PET-OMat-S (machine-learned potential) run on Pt2Ni3CoAl6 (space group Amm2) finished: mean atomic volume = 12.9 Å3/atom
DFT-PBEsol run on Ru2BiO6 (space group P-31m), (0001)-plane biaxial strain: +2% finished: mean atomic volume = 12.5 Å3/atom
rVV10 run on C34H44 (space group P-1) (remark: doubtful: the cell isn't fully relaxed) finished: mean atomic volume = 8.1 Å3/atom [experimental value: volume = 8.63 Å³/atom (223 K, diffraction)]
r2SCAN+D3(BJ) run on LiSc2BiO6 (space group R3), R3 atomic arrangement with 25% mixed pairs finished: mean atomic volume = 11.8 Å3/atom
DFT-PBEsol run on Pt5Ti2Al7 (space group Cmmm) finished: mean atomic volume = 14.6 Å3/atom
DFT-r2SCAN run on KTlAu2I4 (space group I222), (010)-plane biaxial strain: -3.6% finished: mean atomic volume = 38.0 Å3/atom
DFT-HSE06 run on TiNiSi3 (space group Cmmm) finished: mean atomic volume = 14.0 Å3/atom
rev-vdW-DF2 run on ZrSe3 (space group Cmcm), (010)-plane biaxial strain: -1% finished: mean atomic volume = 23.7 Å3/atom [experimental value: unstrained ZrSe3 (P21/m): volume = 23.89 Å³/atom (diffraction)]
DFT-PBEsol run on CrPd8 (space group I4/mmm), spin-polarized, FM finished: mean atomic volume = 14.3 Å3/atom
DFT-PBE run on Y16Ni4Zn3Al (space group R3m) finished: mean atomic volume = 24.8 Å3/atom
PET-OMat-S (machine-learned potential) run on VAu (space group P21/m) finished: mean atomic volume = 15.8 Å3/atom
MACE-MPA-0 (machine-learned potential) run on Pb3STeSe (space group C2/m), (100)-plane biaxial strain: -2.4% finished: mean atomic volume = 30.3 Å3/atom
OFR2 run on NbW7 (space group P4/mmm), under 16 GPa finished: mean atomic volume = 15.2 Å3/atom
rMS-RPBEl run on Sc3Pd2Ga4 (space group P-6) finished: mean atomic volume = 17.7 Å3/atom
DFT-r2SCAN run on Cd5SnSe4Te2 (space group Pmm2) finished: mean atomic volume = 25.9 Å3/atom
DFT-r2SCAN run on Nb2NiBi (space group P21/m), -0.5% biaxial strain in the (010) plane finished: mean atomic volume = 18.2 Å3/atom
DFT-HSE06 run on tetrarooseveltite (BiAsO4) finished: mean atomic volume = 12.7 Å3/atom [experimental value: volume = 12.58 Å³/atom (diffraction)]
r2SCAN+rVV10 run on Mo3VSe4Te4 (space group Pm), uniaxial strain ∥ [010]: -3% finished: mean atomic volume = 22.9 Å3/atom
DFT-r2SCAN run on Cd5HgO6 (space group C2/m), (001)-plane biaxial strain: +0.8% finished: mean atomic volume = 13.5 Å3/atom
DFT-PBEsol run on Y3GaSe2 (space group Immm), at 1.5 GPa finished: mean atomic volume = 23.1 Å3/atom
r2SCAN+D3(BJ) run on C10H9NO2 (space group P21), at 2 GPa finished: mean atomic volume = 8.4 Å3/atom [experimental value: C10H9NO2 (P21) at ambient pressure: volume = 9.85 Å³/atom (294 K, diffraction)]
DFT-r2SCAN run on Nb4CrOsB4 (space group P4/m) finished: mean atomic volume = 11.6 Å3/atom
DFT-r2SCAN run on Cd2Hg2SeTe3 (space group P3m1) finished: mean atomic volume = 33.9 Å3/atom
DFT-PBEsol run on MnCo2Al (space group Fm-3m) finished: mean atomic volume = 11.1 Å3/atom